Calculated properties

formula	space group	system	method	remark	result	observed
monoclinic RbAuI4O12	C2	-	M06-HF	-	calculated E_gap 10.08 eV	band gap = 2.5 eV
Zr3TiSb4	P3m1	-	SevenNet-l3i5 (machine-learned potential)	-	volume per atom 24.2 Å3/atom	-
Ni3Zn2PtCu9	Cm	-	PET-OMat-S (machine-learned potential)	-	lowest zone-center optical phonon frequency (negative if imaginary) 58.86 1/cm	-
monoclinic Pb6SnS3Se4	Cm	-	DFT-r2SCAN	-	calculated E_gap 0.31 eV	-
Zr4AuIn3	P4/mmm	-	r²SCAN+SOC	-	electronic density of states near the Fermi level (within about 0.2 eV) 0.610 states/eV per atom	-
monoclinic InB3NP3	Pm	at 6 GPa	DFT-PBEsol	doubtful	real refractive index (589 nm) 3.436; optical constant k at λ = 589 nm 1.792	-
monoclinic B2SbAs	Cm	+3% uniaxial deformation along [100]	DFT-r2SCAN	-	volume per atom 16.2 Å3/atom	-
tetragonal Rb2BaSiSe4	I-42m	-	rSCAN	-	calculated E_gap 2.46 eV	-
orthorhombic VPdAu	Pmmm	-2% uniaxial deformation along [001]	PET-OMat-S (machine-learned potential)	-	volume per atom 15.1 Å3/atom	-
monoclinic diindium trioxide	C2/m	at 2 GPa	DFT-PBEsol	-	effective mass of electrons 0.12 m₀	In2O3 (Ia-3) at ambient pressure: electron mass = 0.3 m_e (density-of-states)
triclinic CrPtF6	P-1	-	DFT-PBEsol	-	density ρ 6.092 g/cm3; average nearest-neighbour interatomic distance 1.892 Å; cell parameter a 4.884 Å; cell length b 5.014 Å; c 5.292 Å; average distance from the Cr site to its 6 nearest neighbors 1.887 Å	-
tetragonal Hf5Au3	P4/mmm	-	DFT-PBEsol	-	formation energy per atom -0.45 eV atom⁻¹	-
monoclinic arsenious sulfide	P2_1/m	-	rev-vdW-DF2	doubtful	effective mass of electrons 0.20 m₀	-
tetragonal AlW8	I4/mmm	-	DFT-PBEsol	-	volume per atom 15.6 Å3/atom	-
trigonal Nb2MoReSe8	P3m1	-	rVV10	-	electronic density of states near the Fermi level (within about 0.4 eV) 0.571 states/eV per atom	-
CaBiSeS	R3m	-	TPSS	doubtful: it includes the strain energy of another functional's geometry	formation energy per atom -1.02 eV atom⁻¹	-
tetragonal Sr2AlBiO6	I4/m	-	MS2	doubtful: it includes the strain energy of another functional's geometry	formation energy per atom -2.44 eV atom⁻¹	-
tetragonal Fe6Al2N	P4/mmm	-	PET-OMat-S (machine-learned potential)	-	volume per atom 11.1 Å3/atom	-
orthorhombic Zr2NbPtS8	Imm2	-	r²SCAN+D3(BJ)-ATM	-	volume per atom 21.2 Å3/atom	-
orthorhombic ScTiNi	Pnma	-	DFT-HSE06	-	volume per atom 16.7 Å3/atom	-
MnPd	P4/mmm	-	DFT-PBEsol	not the ground state	magnetic moment per atom 2.16 Bohr magnetons per atom	-
orthorhombic In2Al2AsSb3	Fmm2	-	PET-OMat-S (machine-learned potential)	-	B0 46 GPa	-
cubic MnHg3Se4	P-43m	treated as non-magnetic	DFT (LDA)	-	electronic density of states near the Fermi level (within about 0.4 eV) 0.602 states/eV per atom; energy difference ΔE with respect to the ferromagnetically initialised state 615.3 meV per Mn atom	-
hexagonal Ni6ZnPb	P-6m2	-	MACE-MPA-0 (machine-learned potential)	-	lowest zone-center optical phonon frequency (negative if imaginary) 78.19 1/cm	-
trigonal Al6N2P3As	P3m1	-	DFT-HSE06	doubtful: it includes the strain energy of another functional's geometry	formation energy per atom -0.64 eV atom⁻¹	-
tetragonal Rb3MnCl5	I4/mcm	-	DFT-r2SCAN	doubtful	mh* (harmonic average over directions) 3.956 m₀	-
cubic TaCo4Cu	F-43m	ε_biax = +3% in the (001) plane	DFT-PBEsol	-	strain energy 21.90 meV atom⁻¹; ⟨σ∥⟩ (tension positive) 9.612 GPa	-
monoclinic HfSi4C4Sn	Cm	ε_biax = +3% in the (001) plane	DFT-r2SCAN	-	volume per atom 14.4 Å3/atom	-
tetragonal NpRh2Ge2	I4/mmm	+4.5% uniaxial deformation along [001]	MACE-MPA-0 (machine-learned potential)	-	strain energy 13.62 meV atom⁻¹; applied uniaxial stress (σ > 0 for tension) 5.285 GPa	-
orthorhombic C12H8O4S4	C222_1	ε_biax = +2.4% in the (001) plane	TASK	-	calculated lowest direct band-gap energy E_dir 2.161 eV	-
orthorhombic ordered InP0.875As0.125	Fmm2	-	GFN1-xTB (tight binding)	-	Debye temperature (elastic) 252.4 K	-
triclinic TeSe3O	P1	+1.5% uniaxial deformation along [010]	mTASK	-	mh* (harmonic average over directions) 0.825 m₀	-